Crystal & Symmetry & System & Functional & Remark & Result & observed \\
\hline
rhombohedral CuFeC$_2$O$_6$ & R$\bar{3}$ & on the lattice of MnFeC2O6 & r2SCAN+rVV10 & - & net magnetization 0.5 μB per atom & - \\
trigonal Sc$_5$AlN$_6$ & P31m & - & PBE & - & density 3.585 g/cm3; average nearest-neighbor distance 2.060 Å; cell parameter a 6.318 Å; c 4.500 Å; average nearest-neighbor distance at the 4-coordinate Sc site 2.155 Å & - \\
orthorhombic RuPdGe$_2$ & Pmn2$_1$ & +1.5% biaxial strain in the (100) plane, other dimensions held & PET-OMat-S (machine-learned potential) & - & ΔE vs. the undeformed cell 7.898 meV/atom; mean in-plane stress σ$_∥$ (positive = tensile) 5.159 GPa & - \\
tetragonal NaSbO$_2$ & P4mm & +2% biaxial strain in the (110) plane & PBEsol & doubtful & average ε$_∞$ 6.756; polarization-averaged long-wavelength refractive index 2.599 & - \\
tetragonal ordered Si$_{0.5}$Ge$_{0.5}$ & I$\bar{4}$m2 & +1% uniaxial strain along [110] & r2SCAN & - & lowest zone-centre optic mode frequency (negative when imaginary) 91.14 1/cm & - \\
MnGeO$_3$ ilmenite & - & at 5 GPa & r2SCAN & - & average volume per atom 10 Å³ per atom & MnGeO3 (Pbca) at ambient pressure: volume 12.20 Å³/atom (diffraction) \\
rhombohedral ordered Mg$_{0.75}$Hg$_{0.25}$Se$_{0.25}$Te$_{0.75}$ & R3m & - & PET-OMat-S (machine-learned potential) & - & elastic stiffness constant C$_{44}$ 10.74 GPa & - \\
orthorhombic Cd$_2$ZnTe$_3$ & Cmc2$_1$ & - & PBEsol & - & maximum distance from Zn to its first-shell neighbors 2.660 Å & - \\
hexagonal LiI & P6$_3$mc & - & PBE & - & cell parameter a 4.566 Å; c 7.400 Å; density 3.327 g/cm3; average nearest-neighbor distance 2.788 Å; minimum first-shell distance around I 2.788 Å; maximum distance from I to its first-shell neighbors 2.793 Å & LiI (B1, Fm-3m): density 4.06 g/cm³; LiI (P63mc): a = 4.514, c = 7.311 Å (film, X-ray diffraction) \\
KInF4 & I-4m2 & - & PBE & - & formation energy per atom -2.5 eV per atom & - \\
NbSnSSe$_3$ & - & freestanding sheet & revPBE & - & WF 5.2 eV & - \\
orthorhombic NbW$_2$Si$_6$ & C222 & - & PBEsol & - & formation energy per atom -0.5 eV per atom & - \\